- CuIn₂Se₃I (#8): r2SCAN meta-GGA E_f -0.59 eV atom⁻¹
- Ce₂MgSi₂ (#127): r2SCAN meta-GGA E_f -0.67 eV atom⁻¹
- LiNbO₂ (#194): r2SCAN meta-GGA magnetization M 0.00 μB per atom
- hexagonal NbB₂: r2SCAN meta-GGA E_f -0.76 eV atom⁻¹ [measured: formation enthalpy = -0.8841 eV/atom (298 K, fluorine bomb calorimetry)]
- Mg17Zn9RuO27 (R3m): HSE06 hybrid DFT calculated energy band gap 2.76 eV
- NdBi₂TiNbO₉ (#4): r2SCAN meta-GGA E_f -2.65 eV atom⁻¹
- HfTaC₂(101̄4) slab (#166): PET-MAD, on structures that it relaxed and DFT didn't (remark: on (10−14), O next to Hf, H to C and Hf) MLIP activation barrier Ea for dissociation of adsorbed H₂O at MLIP-optimized geometries 0.43 eV, transition-state energy ETS for dissociative adsorption of H₂O (ML force field for both relaxation and energies) -0.34 eV
- RbCoNiAl9 (P-6m2): r2SCAN meta-GGA magnetization M 0.00 μB per atom
- Th₂Ge(310) slab (#140): r²SCAN+rVV10 γ_surf 1.71 J m-2
- Bi₃InSn₂Se₈(001) slab (#12): r²SCAN+rVV10 (remark: may be polar) γ_surf 0.39 J m-2
- Ni₅B₂(111̄) slab (#15), no spin: GGA-PBEsol WF 4.96 eV
- ScRhZn(130) slab (#63): r2SCAN meta-GGA WF 3.84 eV
- BaLa2MgO5 (Immm): a fit to the RPA's screening (on r²SCAN's bands) reciprocal screening length 1.40 Å⁻¹
- V₄GaAlN₂(101̄3) slab (#187): r2SCAN meta-GGA γ_surf 2.10 J m-2
- ordered Ga₀.₇₅Al₀.₂₅N (#6): HSE06+D3 E_f -0.89 eV atom⁻¹
- BaAg₂F₄ (#88): r2SCAN meta-GGA V/N 17.6 Å3/atom
- CaMg₂As₂(112̄0) slab (#164): r²SCAN+rVV10 ionization potential (semilocal DFT) 4.45 eV, semilocal electron affinity χ = E_vac − EC 2.90 eV
- Ru₁₆Si₁₅Sb (#225): r2SCAN meta-GGA calculated energy band gap 0.00 eV
- TiAuAl(0001) slab (#194): r2SCAN meta-GGA WF 3.59 eV
- Zn₂Ni₉O₁₃ (#12): r2SCAN meta-GGA V/N 9.1 Å3/atom
- Bi₁₂In₃TiO₂₈ (#1): r2SCAN meta-GGA V/N 14.6 Å3/atom
- ordered Mg₀.₅Zn₀.₅S (#33), put: acceptor, on: anion, density: 19, kelvin: 700, level: hse06-edges: py-sc-fermi, on r²SCAN's energies with HSE06's band edges log₁₀(p/cm⁻³) at 700 K 11.4, Fermi level relative to the VBM at 700 K 1.29 eV
- CsCl-type LiAu: r2SCAN meta-GGA V/N 14.8 Å3/atom
- Sc₆RuTe₂ (#38), no spin: r2SCAN meta-GGA V/N 22.2 Å3/atom
- HfTi₅N₆ (#12): r²SCAN+rVV10 E_f -2.00 eV atom⁻¹
- Cd₃W(H₂PO₃)₈·4H₂O (#1): r²SCAN+rVV10 density 3.22 g/cm3, energy above the convex hull of competing phases 87 meV/atom, E_coh per atom 4.16 eV atom⁻¹
- Ni20Ga3B6 (Fm-3m), (100) surface, no spin: RPBE γ_surf 1.96 J m-2
- Tb₄ZnSe₃ (#139): r2SCAN meta-GGA bulk modulus K 77 GPa
- Zn₂SiO₄ (#122): DD-r²SCANH with spin-orbit coupling calculated energy band gap 6.41 eV [measured: Zn2SiO4 (willemite, R-3): band gap = 5.4 eV]
- ScZrC₂(101̄4) slab (#166): r2SCAN meta-GGA γ_surf 1.59 J m-2
- CaZnSn (P63/mmc), (0001) surface: r2SCAN meta-GGA γ_surf 0.79 J m-2
- Ca₃Al₃N₅ (#2): G0W0 with the Bethe-Salpeter equation (from r²SCAN) energy of the lowest-lying direct excitonic state at the G₀W₀+BSE level 4.21 eV, calculated electron–hole binding energy counted in the optical gap E_opt 0.25 eV